{"formula": "zinc-blende GaN", "xc": "r²SCAN", "remark": "without LO-TO splitting", "highest zone-center phonon [cm-1]": 551, "expt.": "highest zone-centre phonon 552 cm⁻¹"}
{"formula": "AlGaN₅Sc₃", "sg": "R3m", "case": "-1.5% axial strain in the [0001] direction", "xc": "r²SCAN", "remark": "without LO-TO splitting", "highest zone-center phonon [cm-1]": 791}
{"formula": "CSn₇", "sg": "Pmm2", "case": "+0.75% axial strain in the [001] direction", "xc": "r²SCAN", "remark": "without LO-TO splitting", "highest zone-center phonon [cm-1]": 495}
{"formula": "Ca₂CdTe₃", "sg": "P3̄m1", "case": "lattice fixed to that of Ca₂MgTe₃", "xc": "GGA-PBEsol", "remark": "without LO-TO splitting", "highest zone-center phonon [cm-1]": 225}
{"formula": "ScTeBr", "sg": "C2/m", "xc": "r²SCAN+D3(BJ)", "remark": "without LO-TO splitting", "highest zone-center phonon [cm-1]": 289}
{"formula": "LiCdSeI", "sg": "R3m", "xc": "GGA-PBEsol", "remark": "without LO-TO splitting", "highest zone-center phonon [cm-1]": 360}
{"formula": "AsO₃Y", "sg": "R3m", "xc": "r²SCAN", "remark": "without LO-TO splitting", "highest zone-center phonon [cm-1]": 747}
{"formula": "Ru2Si3", "sg": "I4/mmm", "case": "on the lattice of Ru2Al3", "xc": "r²SCAN", "remark": "doubtful: a missing or small moment may come from starting with too little spin, or none; without LO-TO splitting", "highest zone-center phonon [cm-1]": 372}
{"formula": "C₂Mo₄PZn", "sg": "P6̄m2", "xc": "MACE-MPA-0 (machine-learned potential)", "remark": "without LO-TO splitting", "highest zone-center phonon [cm-1]": 402}
{"formula": "CaMg₃Se₄", "sg": "Cm", "case": "external pressure of 1 GPa", "xc": "GGA-PBEsol", "remark": "without LO-TO splitting", "highest zone-center phonon [cm-1]": 311}
{"formula": "Al₂N₅Sc₃", "sg": "R3̄m", "case": "+1% biaxial strain parallel to (0001)", "xc": "HSE", "remark": "without LO-TO splitting", "highest zone-center phonon [cm-1]": 762}
{"formula": "Be₄CN₈Si₃", "sg": "C2", "case": "-3.6% strain along [001], no Poisson relaxation", "xc": "GGA-PBEsol", "remark": "without LO-TO splitting", "highest zone-center phonon [cm-1]": 1072}
{"formula": "C₂MoNbW₂", "sg": "Pm", "xc": "SevenNet-0 (machine-learned potential)", "remark": "without LO-TO splitting", "highest zone-center phonon [cm-1]": 609}
{"formula": "AgGaSr", "sg": "Imm2", "xc": "PET-OMAD-S (machine-learned potential)", "remark": "without LO-TO splitting", "highest zone-center phonon [cm-1]": 153}
{"formula": "SnSSe", "sg": "I41md", "case": "+1% uniaxial strain along [110]", "xc": "GGA-PBEsol", "remark": "without LO-TO splitting", "highest zone-center phonon [cm-1]": 297}
{"formula": "AlAsIn₃Sb₃", "sg": "Cm", "xc": "r²SCAN", "remark": "without LO-TO splitting", "highest zone-center phonon [cm-1]": 320}